First-principles data

Calculations on Rb2HgGeSe4 (I-42m) (-1% biaxial strain in the (100) plane) with PBEsol yield a theoretical band gap of 1.38 eV.
With DD-r2SCANH, we obtain for InAlP2 (P-4m2) (at 2 GPa) a theoretical band gap of 2.32 eV. Experimentally, Al0.5In0.5P (alloy, F-43m) has a smallest direct gap of 2.69 eV (film, 5 K).
Calculations on BiGaF6 (R-3) (+1% biaxial strain in the (11-20) plane) with PBE0+SOC (remark: doubtful: the k-points may have missed a band edge, or a crossing of bands) yield a theoretical band gap of 6.27 eV.
With LDA, we obtain for NbReSeTe3 (P3m1) a theoretical band gap of 0.00 eV.
Calculations on KNaTa2O6 (Fm-3m) with r2SCANh yield a theoretical band gap of 3.46 eV.
With HSE06, we obtain for L12 Fe3Pt (Pm-3m) (-2.4% biaxial strain in the (110) plane) a theoretical band gap of 0.00 eV.
Calculations on Cs3Li3P2 (R-3m) with r2SCAN yield a theoretical band gap of 1.76 eV.
With TASK, we obtain for chalcopyrite copper aluminum telluride a theoretical band gap of 2.34 eV. In the lab, CuAlTe2 (I-42d) shows a band gap of 2.06 eV (approximate).
Calculations on C2Si3 (Cm) with HSE12s yield a theoretical band gap of 0.00 eV.
With LDA, we obtain for SrBi2O4 (C2/m) (-0.75% biaxial strain in the (100) plane) a theoretical band gap of 2.61 eV.
With BEEF-vdW, we obtain for Ta2CrFe (P4/mmm) a theoretical band gap of 0.00 eV.
Calculations on LiTaPtHg (F-43m) with HSE12s yield a theoretical band gap of 1.35 eV.
With HSE06, we obtain for V2IrC (R3m) (-0.5% uniaxial strain along [11-20]) a theoretical band gap of 0.00 eV.
Calculations on MoOBr2I2 (C2/m) (+0.75% biaxial strain in the (001) plane) with HSE06 yield a theoretical band gap of 0.00 eV.
With B1WC, we obtain for Li5NBr2 (Immm) (+2.25% shear strain between [010] and [100]) a theoretical band gap of 3.29 eV.
With revPBE0, we obtain for TlPS3 (Immm) (on the lattice of CsPS3) a theoretical band gap of 3.72 eV.
Calculations on GaAl2B2N5 (Imm2) with DSH yield a theoretical band gap of 4.72 eV.
With HSE03, we obtain for Mg2ZnO3 (I4/mmm) (at 4 GPa) a theoretical band gap of 4.15 eV.
With TPSSh, we obtain for MgZnO2 (I41/amd) a theoretical band gap of 2.93 eV. When Mg0.5Zn0.5O (alloy) is measured, the band gap is 4.5 eV (film, metastable solid solution).
Calculations on V2NbMoC3 (R3m) with LDA yield a theoretical band gap of 0.00 eV.
With PBEsol, we obtain for zinc germanate (Zn2GeO4) (Pbam) a theoretical band gap of 1.54 eV. When Zn2GeO4 (R-3) is measured, the band gap is 4.68 eV.
With r2SCAN, we obtain for Sc2AlGa (Amm2) a theoretical band gap of 0.00 eV.
With GW (G₀W₀@HSE06), we obtain for B5N3PAs (Imm2) (+0.75% shear strain between [001] and [100]) a theoretical band gap of 1.61 eV.
Calculations on Cs2K2Mg4SbAs3 (I4mm) (-1.5% biaxial strain in the (001) plane) with HSE06 yield a theoretical band gap of 1.56 eV.
With r2SCAN, we obtain for W4V2CN (P-3m1) a theoretical band gap of 0.00 eV.
With HSE06, we obtain for Au5AgZn (P4/mmm) a theoretical band gap of 0.00 eV.
Calculations on V4SiC2S (P-6m2) (on the lattice of Ti4SiC2S) with PBEsol yield a theoretical band gap of 0.00 eV.
Calculations on ScAlN2 (C2/m) (-1% uniaxial strain along [100]) with B3PW91 yield a theoretical band gap of 2.28 eV.
With vdW-DF-C09, we obtain for SnGeSTe (R3m) (+1.6% biaxial strain in the (0001) plane) a theoretical band gap of 0.18 eV.
With PBEsol, we obtain for BeZn3Te4 (I-42m) a theoretical band gap of 1.77 eV.
Calculations on HfSi3CGe3 (R3m) with r2SCAN (remark: doubtful: the gap is so narrow that the bands may be crossed or inverted) yield a theoretical band gap of 0.09 eV.
With LDA, we obtain for Li2TlGaSe4 (I-4) a theoretical band gap of 1.22 eV.